Task: estimate the TM result for monoclinic Rb2TlInO4 in P2/m.
Answer: electron effective mass m* 0.28 m0

Task: estimate the DFT (r2SCAN) result for MnP-type PtGe in Pnma (-0.75% biaxial strain in the (100) plane) (remark: without LO-TO splitting).
Answer: highest optical phonon frequency at Γ 254 cm^-1

Q: What does hybrid DFT (HSE06) give for cubic NbO in Pm-3m ((110) biaxial strain, ε = +2%)?
A: The calculated band gap E_g is 0.00 eV.
In the lab, unstrained NbO (NaCl type, Pm-3m) shows a band gap of 0 eV (a metal, no gap).

Task: estimate the PET-OMat-S (machine-learned potential) result for TiCdGa2 in P4/mmm.
Answer: C44 35.47 GPa, Hill-averaged Poisson ratio 0.290, longitudinal wave speed c_L in a polycrystal 4.356 km/s, transverse acoustic velocity v_T in polycrystalline form 2.368 km/s and elastic-constant Debye temperature T_D 304.2 K

Task: estimate the DFT (PBEsol) result for 2H-ScCuO2 (+2% axial strain along [0001] at fixed cross-section).
Answer: applied uniaxial stress (σ > 0 for tension) 7.477 GPa

Q: What does hybrid DFT (HSE06) give for monoclinic Ca2CoPt3 in C2/m?
A: The magnetization M is 0.00 μB per atom.

Task: estimate the DFT (PBEsol) result for tetragonal LuNi2B2C in I4/mmm (+1.5% axial strain along [001] at fixed cross-section).
Answer: bulk resistivity at room temperature 40.6 uOhm cm
As measured, unstrained LuNi2B2C (I4/mmm) has a resistivity of 47 μΩ cm (single crystal, 300 K).

Q: What does PET-MAD-S 1.6 (machine-learned potential) give for YScCTe in P63mc?
A: The average volume per atom is 20.2 Å3/atom.

Task: estimate the hybrid DFT (HSE06) result for tetragonal ordered CdS0.25Se0.5Te0.25 in P-4m2 (6 GPa) (remark: without LO-TO splitting).
Answer: highest optical phonon frequency at Γ 293 cm^-1

Task: estimate the hybrid DFT (HSE06) result for cubic ordered Mg0.25Hg0.75Se in P-43m (remark: doubtful: it includes the strain energy of another functional's geometry).
Answer: mixing energy relative to MgSe and HgSe in the F-43m structure 8.660 meV atom⁻¹

Q: What does DFT (PBEsol) give for orthorhombic Ti2TaAl5 in Pmm2?
A: The bulk modulus K is 126 GPa.

Task: estimate the hybrid DFT (HSE06) result for La2AlCd in Cmmm.
Answer: near-Fermi-level density of states (DOS, window half-width ≈ 0.4 eV) 0.577 states/eV per atom

Task: estimate the PET-OMat-S (machine-learned potential) result for orthorhombic AgAlTe2 in Pmn2_1 ((100) plane strained biaxially by +1.6%, remaining dimensions unchanged).
Answer: minimum optical phonon frequency ω_min at the Γ point (imaginary modes negative) 27.46 cm^-1

Q: What does MACE-MPA-0 (machine-learned potential) give for rhombohedral Lu3Sc3TaO12 in R3?
A: The average volume per atom is 12.3 Å3/atom.

Q: What does DFT (r2SCAN) give for TaV3WRu in Imm2?
A: The average distance between V and its 14 nearest neighbours is 2.834 angstrom.

Q: What does MACE-MPA-0 (machine-learned potential) give for monoclinic LiHg2TlSe2O2 in C2?
A: The average volume per atom is 21.7 Å3/atom.